Simulation summary

Crystal, Space group, System, Theory, Remark, Result, measured
Rb2PdP2, "Cmcm, No. 63", -, r²SCAN, -, ρ 3.89 g cm⁻³; E_hull (compound itself excluded from the hull) -94 meV atom⁻¹; cohesive energy (E_coh) 3.10 eV/atom, -
Ca3AlN3, P63/m, -, HSE06, -, calculated smallest direct gap 1.78 eV, -
MgVO3, "Cmcm, No. 63", -, r²SCAN+U, -, "α_V/3 (r2SCAN+U, full QHA, 300 K) 1.7 ppm/°C; percentage of the positive CTE contribution offset by negative-Grüneisen modes at room temperature (r2SCAN+U) 67 %", -
cubic distrontium silicide, -, temperature: 300, r²SCAN, -, phonon thermal conductivity along the c axis at room temperature from r2SCAN Boltzmann transport calculations 6.89 W m⁻¹ K⁻¹, -
NaMo3Se3, "P6_3/m, No. 176", -, Boltzmann equation in r²SCAN+rVV10, -, "relative coherence contribution to the lattice thermal conductivity at room temperature (BTE, r2SCAN) 2.84 %; average relative linewidth ⟨Γ/ω⟩ at room temperature from the r2SCAN phonon Boltzmann equation 2.60 %", -
AgZnInTe3, "I-42d, No. 122", (105) surface, r²SCAN+rVV10, perhaps lowered by a distortion, E_surf 0.43 J/m², -
Zr3NiC, "Cmcm, No. 63", "(130) surface, spin polarisation off", r²SCAN, -, electron work function 3.74 eV, -
Y3GaS6, "Cmc2_1, No. 36", -, HSE06, -, calculated electronic band gap 3.09 eV, "band gap = 2.88 eV (powder, optical absorption edge)"
Mn2VO5, "Pnma, No. 62", "gap: HSE06, wavelength: 193, period: 100, width: 30, height: 150", "Meep, on r²SCAN with the gap of HSE06", -, wire grid polarizer contrast ratio at 193 nm 37.4 dB; wire-grid polarizer transmittance at 193 nm 29 %, -
Y2HgO4, "P-3m1, No. 164", -, HSE06, -, calculated electronic band gap 3.63 eV, -
Ni4Ge3Si, P21/m, "(210) surface, no spin", r²SCAN, -, E_surf 1.53 J/m², -
CaB2C6, P6/mmm, -, r²SCAN+rVV10, -, average volume per atom 11.4 A^3/atom, -
CaCu5-type ThNi5, -, -, r²SCAN, -, calculated electronic band gap 0.00 eV, "band gap = 0 eV (Haucke compound, a metal, no gap)"
Cu2ZnSiSe2S2, "Pc, No. 7", (230) surface, r²SCAN, perhaps lowered by a distortion, E_surf 0.41 J/m², -
Bi4MgTe7, "P-3m1, No. 164", -, HSE06, -, E_f -0.38 eV/atom, -
NaAu4In2, "I4/mmm, No. 139", -, r²SCAN, -, E_f -0.27 eV/atom, -